Calculated properties

r²SCAN predicts that YBiO4 [P2/c] has an average distance from Y to its 8 nearest neighbors of 2.371 angstrom.
r2SCAN+D3(BJ) predicts that Hf1 Se2 Te2 Ti1 [P-3m1, no. 164] (uniaxially strained by +1.5% along [11-20]) has a unit cell dimension a of 3.756 angstrom, a c of 12.70 angstrom, a crystal density of 6.785 g/cm³, a mean nearest-neighbor separation of 2.716 angstrom, a d_min(Hf–first shell) of 2.841 angstrom and a longest Hf bond length in the first coordination shell of 2.850 angstrom.
WC predicts that Nb4CuAl [I422] has a theoretical energy band gap of 0.00 eV.
HSE06 predicts that Ba1 Hg1 In1 Pd1 [R3m, no. 160] (remark: without LO-TO splitting) has a top zone-centre optical mode of 134 cm^-1.
HSE06 predicts that Y2LuFeO [P4/mmm] (at 15 GPa) has a total magnetic moment per atom of 0.30 Bohr magnetons per atom.
PBEsol gives Br3 Cl1 Hg1 Rb2 [Cm, no. 8] a K0 of 18 GPa.
PBEsol predicts that CsLiHgF6 [P312] has a heat of formation of -1.79 eV/atom.
PBEsol predicts that Ni1 O16 V4 Zn5 [C2/m, no. 12] (remark: doubtful) has an average electron effective mass of 4.24 mₑ.
MACE-MPA-0 (machine-learned potential) predicts that Au4 K1 P2 Rb1 [I-4, no. 82] has a lowest zone-center optical phonon frequency (negative if imaginary) of 16.81 cm^-1.
r²SCAN predicts that Be1 Mg3 Te4 [Cm, no. 8] (uniaxially strained by -1.5% along [010]) has a total (electronic + ionic) dielectric constant of 7.8.
PBEsol gives Al2 Se2 Te1 [I41md, no. 109] (uniaxially strained by -1.5% along [100]) a strain energy per atom of 1.031 meV per atom and a uniaxial tensile stress (negative in compression) of -0.795 GPa.
GFN1-xTB (tight binding) gives Ti6O [P-31m] (-1% biaxial strain in the (11-20) plane) an atomic volume of 15.7 Å3/atom. In experiments on unstrained Ti6O (P-31m), the volume is 15.43 Å³/atom (diffraction).